First-principles data

1. Co₃Au₂Ag₃Sn₄ (P2/m): r²SCAN+rVV10 magnetic moment per atom 0.34 μB/atom
2. Ca₂HgGa₂O₆ (R3̄m): MACE-MPA-0 (machine-learned potential) formation energy -1.79 eV atom⁻¹
3. ZnGeN₂ (R3m), under biaxial strain of +1.6% in the (0001) plane: PET-OMAD-S (machine-learned potential) strain energy 6.159 meV/atom, mean biaxial stress (tension positive) 5.265 GPa
4. h-BN, P = 2 GPa: rev-vdW-DF2 ΔV/V -4.625 %
5. ordered AlP₀.₅Sb₀.₅ (R3m), in the Al₂AsSb lattice: GGA-PBE mean NN distance 2.513 Å, ⟨dNN⟩ (P site, 4-fold coordination) 2.515 Å
6. SnGeSeTe (Pm): r²SCAN+rVV10 computed direct band gap 0.837 eV
7. Li2NbBiO6 (R3), -3% biaxial strain in the (0001) plane: GGA-PBEsol V/N 11.2 A^3/atom
8. EuZrS3 (Pnma): PBE+U highest spin magnetic moment among all atomic sites 6.710 Bohr magnetons
9. LiGaO2 (R-3m), on the lattice of LiInO2: MACE-MPA-0 (machine-learned potential) minimum optical phonon frequency ω_min at the Γ point (imaginary modes negative) -107.3 cm^-1
10. InNbC₂ (P6₃mc), under biaxial strain of +1.2% in the (112̄0) plane: HSE06@PBE computed E_gap 1.20 eV
11. Rh₂Ni₃Al₁₀ (P4/mmm), +4.5% equibiaxial strain in (001), other strain components zero: GGA-PBE D(E) averaged from about 0.4 eV below to about 0.4 eV above EF 0.440 states/eV per atom, strain energy 45.66 meV/atom, mean biaxial stress (tension positive) 9.287 GPa
12. AlCu (P4/mmm): GGA-PBE V/N 13.5 A^3/atom; vs experiment: AlCu (C2/m): volume 14.03 Å³/atom (diffraction)
13. ordered Hf₀.₅Zr₀.₅O₂ (Cmmm): GGA-PBE static k value 33.9; vs experiment: Hf0.5Zr0.5O2 (alloy, Pca21): static permittivity 36 (10 nm film, 1 kHz, zero bias, oxygen-rich (10 s ozone dose), ferroelectric, small-signal capacitance)
14. Ag₂CuSn (Pmm2), under biaxial strain of +1% in the (001) plane: GGA-PBE V/N 18.1 A^3/atom
15. HfSiC₂ (P6₃mc), under uniaxial strain of +1.5% in the [112̄0] direction: GGA-PBEsol strain energy 1.917 meV/atom, applied uniaxial stress (σ > 0 for tension) 3.162 GPa
16. TlVC2 (R3m): GGA-PBE density ρ 7.831 g cm⁻³, mean NN distance 1.980 Å, a-axis lattice constant 3.477 Å, unit cell dimension c 16.97 Å, ⟨dNN⟩ (Tl site, 4-fold coordination) 2.308 Å
17. PbCaZrHfO₆ (F4̄3m): GGA-PBE computed E_gap 3.05 eV
18. LuNbO₄ (P4̄m2), P = 10 GPa: PET-MAD-S 1.6 (machine-learned potential) V/N 10.5 A^3/atom
19. BaSrTi₂O₆ (Pm), under biaxial strain of +0.8% in the (100) plane: vdW-DF-cx electron effective mass 0.60 m₀
20. ordered Hf₀.₂₅Zr₀.₇₅O₂ (Amm2), under biaxial strain of +0.75% in the (001) plane: GGA-PBE a-axis lattice constant 3.642 Å, unit-cell edge length b 7.280 Å, unit cell dimension c 10.50 Å, density ρ 6.918 g cm⁻³, mean NN distance 2.081 Å, distance from hafnium to the closest atom in its first coordination shell 2.072 Å
21. luzonite-type In₀.₇₅Ga₀.₂₅As (P4̄3m), under biaxial strain of +3% in the (001) plane: GGA-PBEsol density ρ 5.398 g cm⁻³, mean NN distance 2.563 Å, distance from gallium to the closest atom in its first coordination shell 2.511 Å, maximum first-shell Ga–neighbour separation r_max 2.511 Å, εzz (z normal to the (001) plane) -3.406 %
22. Hf₂ZrSe₆ (P3̄m1), under biaxial strain of -1% in the (0001) plane: PBE+D3(BJ) V/N 23.9 A^3/atom
23. In₂AlP₂Sb (I4̄m2), +1.5% equibiaxial strain in (001), other strain components zero: GGA-PBE minimum optical phonon frequency ω_min at the Γ point (imaginary modes negative) 44.44 cm^-1
24. Li₁₃Ge₅ (P3̄m1): GGA-PBEsol computed E_gap 0.00 eV